crystal	symmetry	system	experimental value	functional	remark	magnetic moment per atom [Bohr magnetons per atom]
NaBa2RuO6	-	(110)-oriented film, about 12 Å thick, with sulfur in place of the outermost oxygen	-	DFT-PBEsol	-	0.20
Mn5Co6Si	#71	-	-	DFT-r2SCAN	-	1.75
L12 CrPt3	-	-	saturation moment per atom 0.63 μB (spontaneous magnetization)	DFT-r2SCAN	-	0.72
NaFeO6I	#149	(11-20) surface, slab thickness = 5.0 Å	-	PBEsol+U	-	0.44
MnBiS2Cl	#62	(010) surface, slab thickness = 5.7 Å	-	DFT-HSE06	not the ground state	1.00
AgNi2GaF8	Cmmm	-	-	DFT-r2SCAN	-	0.33
Fe2Co2PtNi	P-3m1	(10-10) surface, 3.5 Å film	-	DFT-PBEsol	-	1.75
CdCo2F6	#162	(10-10) surface, slab thickness = 4.5 Å	-	DFT-r2SCAN	-	0.67
Co3CuAl2	#99	(110) surface, slab thickness = 3.9 Å	-	HISS	-	0.81
Pd2Ni3	#6	-	-	DFT-PBEsol	-	0.54
Sc5Cu4Al	-	(101)-oriented film, roughly 13 Å in thickness, a {510} face of the cubic parent, outermost copper substituted with palladium	-	GAM	-	0.04
Nb6Mn5Ru	#71	(001) surface, slab thickness = 6.5 Å	-	HISS	-	0.66
Rh8Co	#139	(001) surface, slab thickness = 3.7 Å	-	DFT-r2SCAN	not the ground state	1.10
Mn5Ga6	#71	(010) surface, slab thickness = 9.2 Å	-	DFT-r2SCAN	-	1.63
NbW3Co8	P-4m2	-	-	r2SCAN+rVV10	-	1.31
YHf4Co5	P4/mmm	(101) surface, 9.2 Å film	-	DFT-PBEsol	-	0.20
FeAu4	-	(101)-oriented film, roughly 8 Å in thickness, a {551} face of the cubic parent, outermost gold substituted with silver	-	DFT-r2SCAN	-	0.64
MgMnSe2	#115	-	-	CAM-B3LYP	-	1.25
Co2Ni2GeSi3	Fmm2	(110) surface, 6.6 Å film	-	DFT-PBEsol	-	0.04
MnPt5	#65	(100) surface, slab thickness = 7.7 Å	-	DFT-HSE06	-	0.89
Ba2ZrMnO6	#225	-	-	LDA+U	not the ground state	0.30
CrNi5	P4/mmm	(110) surface, 6.9 Å film	-	DFT-PBEsol	doubtful	0.46
Rb2IrO2F4	#12	(110) surface, slab thickness = 10.3 Å	-	DFT (LDA)	-	0.11
copper chromium disulfide	#160	(11-20) surface, slab thickness = 3.5 Å	-	DFT-PBEsol	-	0.75